First-principles data

r2SCAN+D3(BJ) predicts that an ultrathin sheet of CdI2-type MgI2 (1L nanosheet) has a cleavage energy Ecl of 0.19 J/m2.
HSE03 predicts that the (1 0 0) facet of tetragonal SrTiO3 (11.1 Å thin film) has a calculated minimum direct band gap of 3.786 eV. Experiment gives bulk SrTiO3 (I4/mcm) a band gap of 3.2 eV (single crystal, 4.2 K, spectroscopic ellipsometry).
PW91 predicts that the (0 0 1) facet of rock salt CsCl (14.2 Å thin film) (remark: doubtful: it includes the strain energy of another functional's geometry) has an E_surf of 0.09 J/m2.
HSE06@PBE gives the (0 1 0) facet of Ga2AlAs3 (Imm2) (18.1 Å thin film) a calculated band gap of 1.47 eV.
DFT (PBEsol) predicts that the (1 0 0) facet of In5N2P3 (Imm2) (3.9 Å thin film) has an E_surf of 0.61 J/m2.
DFT (PBE) predicts that a neutral F interstitial defect (F_{i}) in Si2GeO6 (C2) (relative to the pure elements, supercell of 36 atoms) has a formation energy of 0.51 eV.
r2SCAN+D3(BJ)-ATM gives an ultrathin sheet of WSSe (Pm) (2L) a cleavage energy Ecl of 0.34 J/m2.
MEAM (force field) predicts that CrFe2 (Fmmm) (remark: not the ground state) has a shear modulus (VRH average) of 85.70 GPa and a Hill-averaged Young's modulus of 222.7 GPa.